Ru3CoNiGa5 (P4mm, No. 99), at 8 GPa | PBEsol | unit-cell parameter a: 2.930 angstrom | c-axis length: 14.30 angstrom | calculated density: 10.40 g cm⁻³ | mean NN distance: 2.502 angstrom | average Ga-site bond length (first coordination sphere): 2.661 angstrom
C30H16N9 (P-1, No. 2), at 1 GPa | r²SCAN+D3(BJ) | unit-cell parameter a: 7.555 angstrom | cell length b: 12.49 angstrom | c-axis length: 12.96 angstrom | calculated density: 1.463 g cm⁻³ | mean NN distance: 1.156 angstrom | shortest N–neighbor distance in the first coordination shell: 1.158 angstrom [measured: C30H16N9 (P-1): a = 7.287, b = 7.755, c = 13.13 Å (single crystal, 293 K, single-crystal X-ray diffraction, on the paper's own axes)]
Pb2HgSeTe2 (Imm2, No. 44) | r²SCAN | unit-cell parameter a: 4.485 angstrom | cell length b: 6.245 angstrom | c-axis length: 13.26 angstrom | calculated density: 8.488 g cm⁻³ | mean NN distance: 3.072 angstrom
In2B3N4As (Imm2) | r²SCAN+D3(BJ) | unit-cell parameter a: 2.697 angstrom | cell length b: 2.930 angstrom | c-axis length: 29.00 angstrom | calculated density: 5.695 g cm⁻³ | mean NN distance: 1.754 angstrom | shortest In–neighbor distance in the first coordination shell: 2.083 angstrom
Sc3YN2 (P63/mmc, No. 194), at 8 GPa | r²SCAN | unit-cell parameter a: 3.177 angstrom | c-axis length: 21.57 angstrom | calculated density: 4.434 g cm⁻³ | mean NN distance: 2.357 angstrom | shortest Sc–neighbor distance in the first coordination shell: 2.177 angstrom | first-shell Sc bond distance (max.): 2.258 angstrom
ordered CuInSi0.5Ge0.5Se4 (C2, No. 5) | r²SCAN | unit-cell parameter a: 8.234 angstrom | cell length b: 10.52 angstrom | c-axis length: 8.233 angstrom | calculated density: 5.073 g cm⁻³ | mean NN distance: 2.385 angstrom | interaxial angle β in the conventional cell: 90.01 degrees
C6H6N2O2Te (P-1, No. 2), at 1.5 GPa | r²SCAN+D3(BJ) | unit-cell parameter a: 4.790 angstrom | cell length b: 5.784 angstrom | c-axis length: 12.90 angstrom | calculated density: 2.512 g cm⁻³ | mean NN distance: 1.183 angstrom | shortest C–neighbor distance in the first coordination shell: 1.079 angstrom
Pb2LaNbO6 (C2/m) | r²SCAN | unit-cell parameter a: 10.05 angstrom | cell length b: 5.898 angstrom | c-axis length: 6.285 angstrom | calculated density: 7.917 g cm⁻³ | mean NN distance: 2.126 angstrom | interaxial angle β in the conventional cell: 123.3 degrees
La2SnO2 (I4/mmm) | r²SCAN | unit-cell parameter a: 4.013 angstrom | c-axis length: 14.86 angstrom | calculated density: 5.945 g cm⁻³ | mean NN distance: 2.640 angstrom
Co5Pt2Pd (R3m), no spin | PBEsol | unit-cell parameter a: 2.603 angstrom | c-axis length: 49.18 angstrom | calculated density: 13.66 g cm⁻³ | mean NN distance: 2.473 angstrom
Cd2Pb3Sn3S8 (Pmm2, No. 25), +0.5% strain applied along the [100] axis | r²SCAN | unit-cell parameter a: 4.107 angstrom | cell length b: 11.61 angstrom | c-axis length: 8.205 angstrom | calculated density: 6.196 g cm⁻³ | mean NN distance: 2.816 angstrom | shortest Sn–neighbor distance in the first coordination shell: 2.791 angstrom
Cu2Al5 (R-3m), -1.6% biaxial strain in the (0001) plane | r²SCAN | unit-cell parameter a: 2.733 angstrom | c-axis length: 45.84 angstrom | calculated density: 4.403 g cm⁻³ | mean NN distance: 2.627 angstrom | shortest Cu–neighbor distance in the first coordination shell: 2.583 angstrom | first-shell Cu bond distance (max.): 2.733 angstrom
ordered WS1.5Se0.5 (R3m, No. 160), (0001) plane strained biaxially by -2.4% | r²SCAN+D3(BJ) | unit-cell parameter a: 3.124 angstrom | c-axis length: 76.36 angstrom | calculated density: 8.382 g cm⁻³ | mean NN distance: 2.411 angstrom | shortest Se–neighbor distance in the first coordination shell: 2.504 angstrom | first-shell Se bond distance (max.): 2.505 angstrom
PuBr3, freestanding sheet | PBEsol | unit-cell parameter a: 3.953 angstrom | cell length b: 8.972 angstrom | mean NN distance: 2.901 angstrom | distance between the outermost atomic planes: 4.403 angstrom
In2Al2NAs3 (Pmm2, No. 25), -2% strain applied along the [001] axis | r²SCAN | unit-cell parameter a: 4.033 angstrom | cell length b: 7.959 angstrom | c-axis length: 5.362 angstrom | calculated density: 5.039 g cm⁻³ | mean NN distance: 2.253 angstrom | shortest Al–neighbor distance in the first coordination shell: 1.898 angstrom
AgAlSe2 (Fdd2, No. 43) | r²SCAN | unit-cell parameter a: 8.481 angstrom | cell length b: 8.482 angstrom | c-axis length: 10.93 angstrom | calculated density: 4.947 g cm⁻³ | mean NN distance: 2.462 angstrom [measured: AgAlSe2 (chalcopyrite, I-42d): density = 5.07 g/cm³ (X-ray)]
Nb2SC MAX phase (P63/mmc) | PBEsol | unit-cell parameter a: 3.268 angstrom | c-axis length: 11.55 angstrom | calculated density: 7.145 g cm⁻³ | mean NN distance: 2.290 angstrom [measured: a = 3.278, c = 11.49 Å (powder XRD)]
C16H6N4O4 (P21, No. 4), at 1.5 GPa | r²SCAN+D3(BJ) | unit-cell parameter a: 3.560 angstrom | cell length b: 8.356 angstrom | c-axis length: 19.69 angstrom | calculated density: 1.807 g cm⁻³ | mean NN distance: 1.203 angstrom | shortest O–neighbor distance in the first coordination shell: 1.219 angstrom
CsMg4SbAs2 (P4/mmm, No. 123) | HSE06 | unit-cell parameter a: 4.558 angstrom | c-axis length: 11.16 angstrom | calculated density: 3.595 g cm⁻³ | mean NN distance: 2.845 angstrom | shortest Mg–neighbor distance in the first coordination shell: 2.633 angstrom | first-shell Mg bond distance (max.): 3.223 angstrom
W2Mo (Cmcm, No. 63), (001) plane strained biaxially by +1.6% | r²SCAN | unit-cell parameter a: 3.213 angstrom | cell length b: 13.63 angstrom | c-axis length: 4.413 angstrom | calculated density: 15.94 g cm⁻³ | mean NN distance: 2.729 angstrom | shortest Mo–neighbor distance in the first coordination shell: 2.729 angstrom
Mg2CdHgTe4 (I-4) | HSE06 | unit-cell parameter a: 6.501 angstrom | c-axis length: 13.06 angstrom | calculated density: 5.248 g cm⁻³ | mean NN distance: 2.807 angstrom | shortest Mg–neighbor distance in the first coordination shell: 2.794 angstrom | first-shell Mg bond distance (max.): 2.794 angstrom
Hf2N (I41/amd, No. 141), +0.8% strain applied along the [110] axis | r²SCAN | unit-cell parameter a: 4.455 angstrom | c-axis length: 9.354 angstrom | calculated density: 13.27 g cm⁻³ | mean NN distance: 2.207 angstrom | shortest Hf–neighbor distance in the first coordination shell: 2.207 angstrom | first-shell Hf bond distance (max.): 2.231 angstrom
Sc4Co2NiZn (R-3m), +1.5% uniaxial strain along [1-100] | r²SCAN | unit-cell parameter a: 4.520 angstrom | c-axis length: 21.89 angstrom | calculated density: 5.479 g cm⁻³ | mean NN distance: 2.686 angstrom | shortest Ni–neighbor distance in the first coordination shell: 2.670 angstrom | first-shell Ni bond distance (max.): 2.758 angstrom
Sr3V2Se7 (I4/mmm, No. 139) | PBEsol | unit-cell parameter a: 4.716 angstrom | c-axis length: 26.40 angstrom | calculated density: 5.191 g cm⁻³ | mean NN distance: 2.624 angstrom | shortest V–neighbor distance in the first coordination shell: 2.379 angstrom | first-shell V bond distance (max.): 2.470 angstrom
PuSb (Fm-3m, No. 225) | PBEsol | unit-cell parameter a: 6.135 angstrom | calculated density: 10.53 g cm⁻³ | mean NN distance: 3.067 angstrom | shortest Sb–neighbor distance in the first coordination shell: 3.067 angstrom | first-shell Sb bond distance (max.): 3.067 angstrom [measured: a = 6.24 Å (300 K), density = 9.86 g/cm³ (fcc)]
ordered Ga0.2Al0.8As0.8Sb0.2 (Imm2, No. 44), (001) plane strained biaxially by -1.5% | HSE06 | unit-cell parameter a: 4.023 angstrom | cell length b: 4.023 angstrom | c-axis length: 29.22 angstrom | calculated density: 4.207 g cm⁻³ | mean NN distance: 2.473 angstrom | shortest As–neighbor distance in the first coordination shell: 2.457 angstrom
LaTaN2O (Fmmm, No. 69), +1.5% strain applied along the [100] axis | r²SCAN | unit-cell parameter a: 8.035 angstrom | cell length b: 8.005 angstrom | c-axis length: 8.250 angstrom | calculated density: 9.110 g cm⁻³ | mean NN distance: 2.156 angstrom | shortest O–neighbor distance in the first coordination shell: 2.065 angstrom
C18H10F3NO6S4 (P-1, No. 2) | rVV10 | unit-cell parameter a: 7.883 angstrom | cell length b: 8.000 angstrom | c-axis length: 16.47 angstrom | calculated density: 1.804 g cm⁻³ | mean NN distance: 1.281 angstrom | shortest F–neighbor distance in the first coordination shell: 1.365 angstrom [measured: a = 7.893, b = 8.096, c = 16.569 Å (single crystal, 300 K, single-crystal X-ray diffraction, on the paper's own axes)]
PbSn2Se2Te (Cmc21, No. 36) | PBEsol | unit-cell parameter a: 18.34 angstrom | cell length b: 6.209 angstrom | c-axis length: 6.216 angstrom | calculated density: 6.852 g cm⁻³ | mean NN distance: 2.931 angstrom
Ag7Al (Fmmm, No. 69) | r²SCAN | unit-cell parameter a: 5.788 angstrom | cell length b: 8.155 angstrom | c-axis length: 11.51 angstrom | calculated density: 9.558 g cm⁻³ | mean NN distance: 2.830 angstrom
Sc4Pt2PdNi (R-3m, No. 166), at 12 GPa | r²SCAN | unit-cell parameter a: 4.496 angstrom | c-axis length: 22.02 angstrom | calculated density: 9.502 g cm⁻³ | mean NN distance: 2.711 angstrom | shortest Sc–neighbor distance in the first coordination shell: 2.697 angstrom | first-shell Sc bond distance (max.): 3.175 angstrom
Rb2TeBr2Cl2I2 (C2/m, No. 12), -4.5% strain applied along the [010] axis | HSE06 | unit-cell parameter a: 11.12 angstrom | cell length b: 10.81 angstrom | c-axis length: 7.910 angstrom | calculated density: 3.699 g cm⁻³ | mean NN distance: 2.855 angstrom | shortest I–neighbor distance in the first coordination shell: 2.922 angstrom